Calculated properties

## zinc-blende boron nitride, +1.5% uniaxial strain along [111]
GW (G0W0 from LDA) results
calculated smallest direct gap: 10.60 eV
experimental value: BN (hexagonal (h-BN), P63/mmc): smallest direct gap = 6.4 eV (film, 300 K, photocurrent spectroscopy)

## 2H-tin disulfide, -3.6% uniaxial strain along [1-100], other dimensions held
PBE+D3 results
calculated smallest direct gap: 1.853 eV
experimental value: unstrained SnS2 (P-3m1): smallest direct gap = 2.88 eV (optical measurement)

## orthorhombic tridymite (silica) (C2221)
r2SCAN results
calculated smallest direct gap: 6.311 eV
experimental value: SiO2 (P42/mnm): optical gap = 8.75 eV (single crystal, 290 K, optical absorption threshold)

## orthorhombic YScAl2O6 (Imm2)
HSE06 results
calculated smallest direct gap: 5.647 eV

## orthorhombic Ca3ZnF8 (Cmmm)
HSE06 results
calculated smallest direct gap: 8.021 eV

## rhombohedral Zr3Si3N8 (R3)
PBE results
calculated smallest direct gap: 2.525 eV

## trigonal In4Se3S (P3m1)
PBE0@PBE results
calculated smallest direct gap: 1.829 eV

## B1 sodium bromide, +3% biaxial strain in the (001) plane
HSE06 results
calculated smallest direct gap: 5.281 eV
experimental value: unstrained NaBr (Fm-3m): optical gap = 6.7 eV (lowest absorption peak)

## monoclinic Al2B3N5 (C2)
GW (G0W0 from PBE) results
calculated smallest direct gap: 5.300 eV

## cubic MgO (magnesium oxide) (F-43m)
PBEsol results
calculated smallest direct gap: 3.500 eV
experimental value: MgO (Fm-3m): band gap = 7.8 eV

## rhombohedral Ca2MgZn3O6 (R3)
HSE06@PBE results
calculated smallest direct gap: 3.337 eV

## hexagonal CO2 (carbon dioxide) (P6222)
GW (G0W0 from PBE) results
calculated smallest direct gap: 9.405 eV

## tetragonal Bi2ScAlO6 (P4/mmm), at 6 GPa
PBE results
calculated smallest direct gap: 1.155 eV

## GeS (Cmcm), on the lattice of SnS
r2SCAN results
calculated smallest direct gap: 1.490 eV
experimental value: unstrained GeS (Pnma): smallest direct gap = 1.7 eV (single crystal, 20 K, photoreflectance)

## Pb2HfTiO6 (Pmm2), +0.75% uniaxial strain along [010]
r2SCANh results
calculated smallest direct gap: 3.523 eV

## orthorhombic Rb6Cl5Br (Cmmm), on the lattice of Cs6Cl5Br
PBE results
calculated smallest direct gap: 4.102 eV

## CdMg3O4 (P-4m2)
GW (G0W0 from PBEsol) results
calculated smallest direct gap: 3.225 eV

## Co4GeSi3 (R3), at 4.5 GPa
PBE0 results
remark: doubtful: the step to a band edge, which was taken from another method's bands, may not hold here
calculated smallest direct gap: 0.873 eV

## orthorhombic YScO3 (yttrium scandate) (Pnma), +4.5% biaxial strain in the (001) plane
PBE results
calculated smallest direct gap: 4.123 eV

## monoclinic BiGaSe2Te (Cm)
optB88-vdW results
calculated smallest direct gap: 0.656 eV

## monoclinic SnSiO4 (P2), -3% uniaxial strain along [010]
PBE0@PBE results
calculated smallest direct gap: 4.685 eV

## SnGeHf2O6, two-dimensional crystal, +0.5% biaxial strain in its plane
PBE0@PBE results
calculated smallest direct gap: 5.413 eV

## monoclinic Nb2O5 (niobium pentoxide) (P21/m)
HSE06@PBE results
calculated smallest direct gap: 4.795 eV
experimental value: Nb2O5 (orthorhombic, Pbam): band gap = 3.5 eV

## rhombohedral LaGaO3 (R-3c), +1.5% biaxial strain in the (0001) plane
SCAN results
calculated smallest direct gap: 4.149 eV
experimental value: unstrained LaGaO3 (Pnma): band gap = 4.4 eV